Simulation summary

S (elemental sulfur) [P3₂21, trigonal] / r2SCAN+rVV10 / average volume per atom: 23.8 Å³ per atom; vs experimental value: S (Fddd): volume 25.78 Å³/atom (diffraction)